Simulation summary

r2SCAN+rVV10 run on Ga3B3N5As (P3m1), +1.5% biaxial strain in the (0001) plane finished: electronic density of states near the Fermi level (within about 0.4 eV) = 0.101 states/eV per atom, E_strain = 5.841 meV per atom, half-trace of the in-plane stress tensor (compression negative) = 6.631 GPa
PW91 run on AuAg2Sn (Amm2), on the lattice of AuCu2Sn finished: electronic density of states near the Fermi level (within about 0.2 eV) = 0.242 states/eV per atom
SevenNet-0 (machine-learned potential) run on Nb5TaN6 (P-6m2, hexagonal) finished: lowest ω_opt(Γ) (< 0 if imaginary) = 63.81 cm⁻¹
DFT (PBE) run on SnGePb8 (R3m, rhombohedral) finished: mass per unit volume = 7.478 g/cm^3, mean NN distance = 2.948 Å, a-axis lattice constant = 4.871 Å, cell length c = 59.95 Å, average distance from the Pb site to its 4 nearest neighbors = 3.007 Å
SevenNet-0 (machine-learned potential) run on Cd3F2Br4 (I4/mmm, tetragonal) finished: cell volume per atom = 31.4 Å3/atom
DFT (PBE) run on WMoSe4, sheet, +2% biaxial strain in its plane finished: average electron effective mass = 0.39 m_e
LDA (VWN) run on InVTe4 (P21/m), spins ferromagnetic finished: net spin moment = 0.22 Bohr magnetons per atom
PET-OMat-S (machine-learned potential) run on SnSi2GeO8 (C2, monoclinic), +1.2% [010] uniaxial strain finished: cell volume per atom = 16.3 Å3/atom
r2SCAN+rVV10 run on iron chromite (Fd-3m, cubic), biaxially strained by +2% in the (001) plane (remark: doubtful) finished: electronic density of states near the Fermi level (within about 0.4 eV) = 0.386 states/eV per atom, near-EF spin polarization = 99.08 %
PET-OMAD-S (machine-learned potential) run on Ti2MoCN2 (Imm2) finished: bulk modulus K = 269 GPa
DFT (r2SCAN) run on SnTi2Li4SiO10 (P-4m2, tetragonal) finished: calculated energy gap = 3.90 eV
DFT (PBE) run on WTaC2 (R-3m, rhombohedral), +2.4% [1-100] uniaxial strain, lateral dimensions fixed finished: mean Fermi velocity ⟨vF⟩ = 6.952 10⁵ m/s, E_strain = 11.04 meV per atom, uniaxial stress (+ tensile, − compressive) = 13.15 GPa
DFT-LDA run on Ge2STe (Pm, monoclinic) finished: average electron effective mass = 0.26 m_e
DFT (r2SCAN) run on lanthanum cobaltite (Imma, orthorhombic), biaxially strained by -1.5% in the (010) plane finished: net spin moment = 0.30 Bohr magnetons per atom; vs lab value: LaCoO3 (phase not stated): saturation moment per atom = 0.14 μB (film, 10 K, epitaxially strained on LSAT(111))
SCAN run on SnAl2MgO6 (R32, rhombohedral), P = 12 GPa finished: harmonic average of the effective mass of holes over crystal directions = 0.752 m_e
AM05 run on half-Heusler CuMgSb, biaxially strained by +0.75% in the (001) plane finished: cell volume per atom = 20.1 Å3/atom; vs lab value: unstrained CuMgSb (F-43m): volume = 19.55 Å³/atom (diffraction)
SevenNet-0 (machine-learned potential) run on SnNbPb2O6 (P4/mmm, tetragonal) (remark: without LO-TO splitting) finished: top zone-centre optical mode = 624 cm⁻¹
DFT (PBEsol) run on white tin (tin), P = 2 GPa finished: volumetric change = -3.210 %
DFT-LDA run on Mg4NSbCl2 (I-4m2, tetragonal) finished: cell volume per atom = 19.2 Å3/atom
PBE+D3(BJ) run on tin monoxide, atomically thin sheet, uniaxial ε = +2% along the shortest lattice translation finished: calculated energy gap = 3.01 eV
DFT-LDA run on Hg8Te3Se2S3 (P4mm) (remark: doubtful: it includes the strain energy of another functional's geometry) finished: heat of formation = 0.25 eV atom⁻¹
DFT (PBE) run on Al3InSb4 (R3m, rhombohedral) finished: calculated minimum direct band gap = 0.640 eV
SevenNet-0 (machine-learned potential) run on Li6CdTl5 (P3m1) finished: lowest ω_opt(Γ) (< 0 if imaginary) = 18.01 cm⁻¹
DFT-LDA run on B1 lead sulfide finished: cell volume per atom = 24.5 Å3/atom; vs lab value: volume = 26.15 Å³/atom (diffraction)